SrPtTeO6 (P312, No. 149), (11-20) facet, slab thickness = 10.5 Å by HISS (remark: doubtful: it includes the strain energy of another functional's geometry) => surface energy 1.72 J/m2
KAg3ZrSe4 (P-43m, No. 215) by LAK => volume per atom 32.0 Å³ per atom
Ga (gallium) (Cmcm, No. 63), (010) facet, slab thickness = 16.0 Å by r2SCAN+D3(BJ) => D(E) averaged from about 0.2 eV below to about 0.2 eV above E_F 0.357 states/eV per atom
BaIr2BAs (I4mm), (100) surface, 9.9 Å film by r2SCAN+SOC => work function Φ 3.68 eV
CaPt2ZnSi (P4/nmm, No. 129), neutral Ca vacancy, 30-atom supercell by DFT (r2SCAN) => D(E) averaged from about 0.4 eV below to about 0.4 eV above E_F 0.418 states/eV per atom
Cr8Sn (I4/mmm) by vdW-DF3-opt1 => D(E) averaged from about 0.4 eV below to about 0.4 eV above E_F 0.800 states/eV per atom
La2Pd4As3Te (P-4m2, No. 115), neutral antisite As on the Pd sublattice (site 3 of 3), 30-atom simulation cell, with respect to the elemental phases by DFT (r2SCAN) => formation enthalpy 1.54 eV
BaBF5 (Amm2, No. 38) by GW (G0W0 from HSE06) => theoretical bandgap 11.24 eV
Be2Cd2Zn3S7 (Cm) by hybrid DFT (HSE06) => theoretical largest spacing between adjacent energy levels near the Fermi level 3.250 eV, theoretical occupied-unoccupied gap 3.250 eV
Cs2SnBr4I2 (I4/mmm), (100) surface, 11.9 Å film by HSE12 => theoretical E_g^dir 2.518 eV; vs experiment: Cs2SnBr4I2 (alloy, Fm-3m): optical gap 1.63 eV (film, UV-vis-NIR absorption edge)
SrAs (Immm, No. 71), neutral As vacancy, supercell of 32 atoms, under strontium-rich conditions by DFT-LDA (remark: doubtful: it includes the strain energy of another functional's geometry) => formation enthalpy -0.31 eV
HfAuN (R-3m) by r2SCAN+rVV10+SOC (remark: doubtful: it includes the strain energy of another functional's geometry) => ΔH_f -1.22 eV atom⁻¹